Calculated properties

a hybrid's calculation of manganese's light (HSE06 ΔSCF on r²SCAN+U's structure, scaled to measurement) predicts that Ba2SrMgTa2O9 [P-3m1] has a Mn²⁺ emission energy of 1.69 eV.
r2SCAN gives the Cu2CdGe3S8(100) surface [P1] a surface energy of 0.40 J/m2.
r2SCAN predicts that Mg12Pt8Zn5 [R3m] has an atomic volume of 17.0 Å³/atom.
r²SCAN+rVV10 predicts that Zr2In2Si3Te [Pmmm] has a crystal elongation from the Wulff construction of 1.08, a particle flatness (Wulff model) of 3.65, a percentage of total facet area from the dominant form in the equilibrium morphology of 67 %, a weighted surface energy of the Wulff shape of 0.63 J/m2, a formation energy ΔEf for a 5 nm crystallite of -0.436 eV per atom and a Wadell sphericity of the Wulff polyhedron of 0.68.
r2SCAN predicts that double perovskite LiLa2NbO6 has a magnetization M of 0.00 μB/atom.
HSE06 gives TlNbO3 [P1] a computed electronic band gap of 1.83 eV.
r2SCAN gives LiDyO2 [P21/c] (remark: 4f moments left out) a magnetization M of 0.00 μB/atom.
r2SCAN predicts that the Ti2Ir3Al(01-12) surface [P-3m1] has a surface energy of 1.52 J/m2.
a learned potential, on a structure that the potential relaxed and DFT didn't predicts that LaY3Sc4N8 [R-3m] has a MLIP-relaxed volume (no DFT relaxation) of 13.36 Å³/atom, an energy of formation ΔEf from a machine-learned interatomic potential at the geometry optimized with that potential rather than DFT of -1.851 eV per atom and a ΔE_MLIP vs. competing phases (MLIP-relaxed, not DFT-relaxed) of 118 meV atom⁻¹.
r2SCAN predicts that the (102) surface of ZrCuGe2 [P4/nmm] has a surface energy of 1.49 J/m2.
HSE06 predicts that NaAl7O2N6 [P2/m] has a computed minimum direct band gap of 4.48 eV.
r²SCAN+rVV10 predicts that the point defect v_Hg^{0} in BaHgS2 [Pmc21] has a change in net magnetic moment per vacancy of 0.00 μ_B.
LDA gives KCa2Y2ZrSb2Te2Cl [P4/nmm] a crystal density of 5.05 g/cm³, an energy relative to the most stable decomposition products of 47 meV atom⁻¹ and an electronic DOS g(EF) of 0.35 per eV per atom.
LDA predicts that Pd5Hg [C2/m] has a crystal density of 13.63 g/cm³, an energy relative to the most stable decomposition products of 23 meV atom⁻¹ and an electronic DOS g(EF) of 1.35 per eV per atom.
a learned potential, on slabs that it relaxed and DFT didn't predicts that KLi2Sr4Si2Cl3 [R-3m] has a Wulff-averaged surface energy from slabs optimized by a machine learning interatomic potential without DFT relaxation of 0.51 J/m2, a Wulff area fraction of the main facet family from slabs relaxed with a machine-learning potential but not with DFT of 35 %, a Wulff shape flatness (MLIP-relaxed slabs, no DFT relaxation) of 1.58, an equilibrium crystal shape (ECS) elongation from MLFF-relaxed slabs without DFT relaxation of 1 and a sphericity Ψ of the Wulff construction from slabs optimized with a machine-learned interatomic potential and not with DFT of 0.90.
r2SCAN predicts that Zr4Au2C3 [P4/mmm] has a ΔHf of -0.72 eV per atom.